DFT results

When trigonal Se (under 6 GPa) is calculated with HSE06@PBE, the theoretical direct band gap is 0.752 eV. In experiments on Se (P3221) at ambient pressure, the smallest direct gap is 1.95 eV (at an unstated temperature).
We ran HSE06@PBE on alpha-PbO2-type SnO2 and found that its theoretical direct band gap is 3.000 eV. Experiment gives SnO2 (Pbcn) a band gap of 3.74 eV (film, optical transmission).
When TiSnO4 (Cmmm) is calculated with PBE, the theoretical direct band gap is 1.668 eV.
When Sn3GeO8 (I-42m) (-2.4% (001) biaxial strain) is calculated with r²SCAN, the theoretical direct band gap is 2.020 eV.
When BiSb3Se4Te2 (Pm) (+3% biaxial strain in (001), no Poisson relaxation) is calculated with TPSS, the theoretical direct band gap is 0.373 eV.
We ran r2SCAN0 on w-InN and found that its theoretical direct band gap is 1.617 eV. In the lab, it shows a band gap of 0.7 eV (photoluminescence).
When MgAl2SnO6 (R32) is calculated with r²SCAN, the theoretical direct band gap is 2.052 eV.
When HfZr3O8 (P-4m2) (-2% uniaxial deformation along [110]) is calculated with HSE06@PBE, the theoretical direct band gap is 6.181 eV.
When monoclinic CsH2PO4 (P2_1/m) (-0.75% (001) biaxial strain) is calculated with PBE, the theoretical direct band gap is 5.256 eV.
We ran HSE06@PBE on SrBaHf2O6 (P4/mmm) and found that its theoretical direct band gap is 5.715 eV.
When Cd3HgZn2Se6 (P3m1) (+1.5% biaxial strain in (0001), no Poisson relaxation) is calculated with HSE06@PBE, the theoretical direct band gap is 0.878 eV.
When In8P3As5 (Pm) (Pm order with 46% unlike pairs) is calculated with HSE06, the theoretical direct band gap is 0.712 eV.
We ran PBE+D3(BJ) on LiInBr2I2 (P2/m) and found that its theoretical direct band gap is 1.674 eV.
We ran PBE on Cs2TaNbO6 (Pmm2) and found that its theoretical direct band gap is 2.677 eV.
When PbCd2S3 (Cc) is calculated with HSE06@PBE, the theoretical direct band gap is 2.736 eV.
We ran PBE on a two-dimensional structure of TlI (isotropic in-plane strain of +4.5%) and found that its theoretical direct band gap is 2.938 eV.
When Na2Li2OSe (R3m) (lattice fixed to that of Na2Li2OTe) is calculated with HSE06@PBE, the theoretical direct band gap is 2.302 eV.
We ran PBE0@PBE on a two-dimensional structure of WMoS3Se (uniaxially strained in-plane by -1.6%, normal to a shortest lattice vector) and found that its theoretical direct band gap is 2.945 eV.
When WMoS4 (Pm) is calculated with HSE03, the theoretical direct band gap is 1.961 eV. In experiments on Mo0.5W0.5S2 (alloy, P63/mmc), the smallest direct gap is 1.86 eV (300 K, A exciton transition energy, exciton binding not added).
When CH (P-3m1) is calculated with GW (G0W0 from PBE), the theoretical direct band gap is 5.577 eV.
We ran HSE06 on Sr2TiPbO6 (P4/mmm) and found that its theoretical direct band gap is 2.417 eV.
When In2Te5 (I4/m) (+2.25% uniaxial deformation along [001]) is calculated with PBEsol, the theoretical direct band gap is 0.806 eV.
When Ge3Si3N8 (R-3m) is calculated with RPBE, the theoretical direct band gap is 2.695 eV.
We ran GW (G0W0 from PBE) on 4H-GeC and found that its theoretical direct band gap is 4.091 eV.